Computed values

compound & space group & case & functional & remark & result & lab value \\
\hline
Ru$_7$Ti$_2$ & Fmmm, no. 69 & cell parameters taken from Ti$_2$Co$_7$ & DFT (PBEsol) & - & average DOS within approximately ±0.2 eV of the Fermi level 0.958 states/eV per atom & - \\
AsC$_2$MgTa$_4$ & P$\bar{6}$m2, no. 187 & - & hybrid DFT (HSE06) & - & bulk modulus 162 GPa & - \\
MnAu4Mg3 & I4/mmm & - & SevenNet-l3i5 (machine-learned potential) & - & V/N 17.9 Å³ per atom & - \\
C$_3$H$_{20}$N$_4$Te$_{10}$ & Fmm2, no. 42 & - & r2SCAN+rVV10 & - & average electron effective mass 0.94 m0 & - \\
beta-stannous selenide & - & uniaxial strain ε = -1% along [001] & r2SCAN+rVV10 & - & maximum first-shell bond length around selenium 3.002 Å; mean lateral strain ε$_{lat}$ 0.275 % & - \\
FeMn$_5$Ni$_6$ & C2/m, no. 12 & - & DFT (PBEsol) & doubtful & V/N 10.7 Å³ per atom & - \\
HfPd$_9$Sn$_2$ & P4/mmm, no. 123 & - & DFT (LDA) & - & average DOS within approximately ±0.4 eV of the Fermi level 0.277 states/eV per atom & - \\
Ti6Co5Cu & Immm & - & DFT (PBEsol) & - & V/N 12.9 Å³ per atom & - \\
C6H18AlCl3N2 & Pnma & +1% uniaxial strain along [100] & optB88-vdW & doubtful & directional harmonic mean hole mass ⟨1/m$_h$*⟩⁻¹ 3.195 m0 & - \\
HfTaTi2O8 & C2/m & - & DFT (LDA) & - & average DOS within approximately ±0.4 eV of the Fermi level 0.510 states/eV per atom; spin polarisation near the Fermi level 32.61 %; maximum atom-resolved spin moment 0.313 μ_B & - \\
Ba$_3$GeO$_5$ & P$\bar{4}$3m, no. 215 & - & hybrid DFT (HSE06) & - & bulk modulus 77 GPa & - \\
CrS & P63/mmc & - & DFT (r2SCAN) & not the ground state & isotropic aggregate V$_P$ 5.328 km s⁻¹; transverse wave speed c$_T$ in a polycrystalline solid 2.460 km s⁻¹; Debye temperature (elastic) 322.7 K & - \\
La4SiSbTe2 & Imma & - & DFT (r2SCAN) & - & lattice parameter a 9.126 Å; b lattice parameter 12.92 Å; c 9.124 Å; mass density 5.930 g/cm^3; mean NN distance 3.209 Å & - \\
PdInSb4 & P4/mmm & on the lattice of PdAgSb4 & r2SCAN+rVV10 & - & average DOS within approximately ±0.2 eV of the Fermi level 0.505 states/eV per atom & - \\
GaBiO & R-3m & - & DFT (r2SCAN) & - & mass density 8.895 g/cm^3; mean NN distance 2.411 Å; lattice parameter a 3.366 Å; c 33.64 Å; average distance from the Ga site to its 4 nearest neighbors 2.045 Å & - \\
LiAlSe2 & I-42d & - & DFT (LDA) & - & V/N 22.2 Å³ per atom & - \\
antiferrodistortive strontium titanium trioxide & - & -2% equibiaxial strain in (001) & DFT (PBEsol) & - & V/N 11.5 Å³ per atom & unstrained SrTiO3 (I4/mcm): volume = 11.84 Å³/atom (diffraction) \\
AgCo$_4$Ti$_5$ & P4/mmm, no. 123 & - & DFT (r2SCAN) & doubtful; without LO-TO splitting & top zone-centre optical mode 328 cm-1 & - \\
Ba$_2$FNiO$_3$ & P4/nmm, no. 129 & - & PET-OMat-S (machine-learned potential) & without LO-TO splitting & top zone-centre optical mode 429 cm-1 & - \\
FePt$_8$ & I4/mmm, no. 139 & - & SOGGA & - & magnetization M 0.55 μB per atom & - \\
Mo$_2$Se$_8$TaV & P3m1, no. 156 & - & mBEEF & - & average DOS within approximately ±0.4 eV of the Fermi level 0.179 states/eV per atom; spin polarisation near the Fermi level 4.61 %; maximum atom-resolved spin moment 1.319 μ_B & - \\
NpSbTe & P4/nmm, no. 129 & - & PBEsol+SOC & - & average DOS within approximately ±0.2 eV of the Fermi level 2.081 states/eV per atom; maximum atom-resolved spin moment 3.362 μ_B; largest single-atom μ$_{orb}$ (magnitude) 3.403 μ_B & - \\
Mg$_7$S$_5$Se$_2$ & R$\bar{3}$m, no. 166 & -1.6% equibiaxial strain in (0001) & DFT (r2SCAN) & - & V/N 17.9 Å³ per atom & - \\
lithium hexafluorostannate & P321, no. 150 & -1% equibiaxial strain in (10$\bar{1}$0) & MACE-MPA-0 (machine-learned potential) & - & V/N 12.1 Å³ per atom & - \\